DFT results

Within r2SCAN+rVV10, intermetallic ReFePdNi$_{5}$ (P4/mmm) is found to have a calculated energy gap of 0.00 eV.
Mn4AuZn3 (P4/mmm) was studied in MACE-MPA-0 (machine-learned potential) (remark: without LO-TO splitting), where its highest optical phonon frequency at Γ equals 211 cm^-1.
Within DFT-PBEsol, Mg$_{2}$GeO$_{2}$Se$_{2}$ (Cm) ([010] axis strained by -4.5%, remaining dimensions unchanged) is found to have a calculated energy gap of 0.46 eV.
TaWS$_{2}$Se$_{2}$ (P3m1) was studied in PBE+D3(BJ), where its DOS near E$_{F}$ (about ±0.4 eV) equals 0.345 states/eV per atom.
Within PET-OMat-S (machine-learned potential), Nb$_{2}$AsP (Imm2) is found to have a minimum optical phonon frequency ω$_{min}$ at the Γ point (imaginary modes negative) of 154.7 cm^-1.
Within DFT-PBE, cotunnite-type SrH2 (Pnma) (-1.2% biaxial strain in the (001) plane) is found to have a calculated energy gap of 3.11 eV.
Within rev-vdW-DF2, C40 VSi2 (P6422) (-4.5% uniaxial strain along [11-20]) is found to have a DOS near E$_{F}$ (about ±0.2 eV) of 0.586 states/eV per atom.
ZrN (P63/mmc) was studied in DFT (LDA), where its minimum optical phonon frequency ω$_{min}$ at the Γ point (imaginary modes negative) equals 184.9 cm^-1.
Within DFT (r2SCAN), HfMoN2 (P-6m2) (at 15 GPa) is found to have a calculated energy gap of 0.00 eV.
Within DFT-PBEsol, ScTiO$_{3}$ (scandium titanium oxide) (Pm$\bar{3}$m) (at p = 4 GPa) is found to have a calculated energy gap of 0.00 eV.
SrMgF$_{4}$ (strontium magnesium fluoride) (P4/mmm) was studied in DFT-PBE, where its a-axis length equals 3.806 Å, its cell parameter along the c axis equals 5.579 Å, its ρ equals 3.861 g/cm3 and its mean nearest-neighbour distance equals 2.301 Å. In experiments on SrMgF4 (Cmcm), the density is 3.9 g/cm³ (X-ray density, X-ray powder diffraction).
NiHf2 (Fm-3m) was studied in DFT-PBEsol, where its volume equals 19.2 A^3/atom. As measured, NiHf2 (I4/mcm) has a volume of 17.95 Å³/atom (diffraction).
intermetallic Fe$_{7}$Ru (Im$\bar{3}$m) was studied in DFT-PBEsol, where its DOS near E$_{F}$ (about ±0.2 eV) equals 1.067 states/eV per atom, its spin polarisation of the electronic states near the Fermi level equals 42.52 % and its maximum site-projected spin moment equals 2.279 Bohr magnetons.
Within DFT (r2SCAN), MgCr$_{2}$O$_{4}$ (magnesium chromium oxide) (I4$_{1}$/amd) is found to have an isotropic shear modulus μ (Hill approximation) of 75.48 GPa, an E$_{Hill}$ of 199.7 GPa, a maximum site-projected spin moment of 2.414 Bohr magnetons, a Poisson's ratio (Voigt–Reuss–Hill average) of 0.323 and a longitudinal wave speed c$_{L}$ in a polycrystal of 8.084 km/s. In the lab, it shows an ordered moment of 1.63 μB (for Cr, neutron powder diffraction).
MoSSe (Cm) (at p = 0.5 GPa) was studied in GFN1-xTB (tight binding) (remark: doubtful: it relaxed to a cell whose proportions differ from the given one's by over 8%), where its calculated direct band gap equals 0.976 eV.
Within DFT-PBE, Eu$_{2}$STe (P4/mmm) is found to have a volume of 30.1 A^3/atom.
Within revPBE, Cs$_{2}$ClBr (P4/mmm) is found to have a calculated direct band gap of 4.704 eV.
Within r2SCAN+D3(BJ), Ti$_{4}$HfS$_{3}$Se$_{7}$ (P3m1) (+2.4% isotropic strain within the (0001) plane) is found to have an a-axis length of 3.630 Å, a cell parameter along the c axis of 29.37 Å, a ρ of 5.047 g/cm3, a mean nearest-neighbour distance of 2.538 Å, a min. Ti–1NN distance of 2.445 Å and a longest Ti bond length in the first coordination shell of 2.594 Å.
Li$_{2}$LuInI$_{6}$ (lithium lutetium indium iodide) (Fm$\bar{3}$m) was studied in PET-OMat-S (machine-learned potential) (remark: without LO-TO splitting), where its highest optical phonon frequency at Γ equals 126 cm^-1.
Ta$_{5}$VC$_{6}$ (tantalum vanadium carbide) (P$\bar{3}$m1) (-1.5% uniaxial strain parallel to [11$\bar{2}$0]) was studied in DFT-PBE, where its a-axis length equals 3.136 Å, its cell parameter along the c axis equals 15.37 Å, its ρ equals 13.16 g/cm3, its mean nearest-neighbour distance equals 2.198 Å, its min. C–1NN distance equals 2.142 Å and its longest C bond length in the first coordination shell equals 2.242 Å.
AlScO$_{3}$ perovskite was studied in PET-OMat-S (machine-learned potential), where its volume equals 9.5 A^3/atom. Experiment gives it a volume of 9.30 Å³/atom (293 K, diffraction).
Within hybrid DFT (HSE06), In$_{2}$AlN$_{3}$ (indium aluminum nitride) (P3m1) is found to have a calculated direct band gap of 1.020 eV.
Within DFT-PBEsol, intermetallic TaW$_{4}$Nb$_{3}$ (Cmmm) (shear strain of +4.5% between the [001] and [010] directions) is found to have a DOS near E$_{F}$ (about ±0.2 eV) of 0.665 states/eV per atom, a strain energy per atom of 11.88 meV per atom and a shear stress σ$_{s}$ of 5.069 GPa.
intermetallic Co$_{7}$FeNi$_{8}$ (Fmmm) was studied in DFT-PBE, where its E$_{form}$ equals -0.01 eV atom⁻¹.
Al$_{3}$P$_{2}$As (P3m1) (shear strain of +1.12% between the [11$\bar{2}$0] and [1$\bar{1}$00] directions) was studied in PBE+D3 (remark: doubtful), where its m$_{e}$* equals 0.33 m_0.
Within PET-OMat-S (machine-learned potential), stannite-type GaZn$_{2}$CuSe$_{4}$ is found to have a volume of 23.1 A^3/atom.
Within SevenNet-0 (machine-learned potential), cubic Laves phase PbAu$_{2}$ (+2.4% isotropic strain within the (110) plane) (remark: without LO-TO splitting) is found to have a highest optical phonon frequency at Γ of 147 cm^-1.
cubic SrF$_{2}$ was studied in DFT-PBE (remark: doubtful), where its harmonic average of the effective mass of holes over crystal directions equals 2.267 m_0.
intermetallic AuCuSn$_{2}$ (P$\bar{3}$m1) (-1.5% uniaxial strain parallel to [1$\bar{1}$00]) was studied in DFT-PBE, where its strain energy per atom equals 0.429 meV per atom and its uniaxial stress (+ tensile, − compressive) equals -0.572 GPa.
GeSi$_{3}$O$_{8}$ (C2) was studied in DFT (r2SCAN), where its calculated direct band gap equals 5.313 eV.
Within DFT (LDA), CdInAlO4 (R3m) (+1.5% biaxial strain in the (0001) plane, other dimensions held) is found to have a m$_{e}$* of 0.21 m_0.
Within r2SCAN+D3(BJ), cubic In$_{2}$Ge$_{2}$O$_{7}$ (at p = 2 GPa) is found to have a volume of 10.4 A^3/atom. As measured, In2Ge2O7 (C2/m) at ambient pressure has a volume of 12.73 Å³/atom (300 K, diffraction).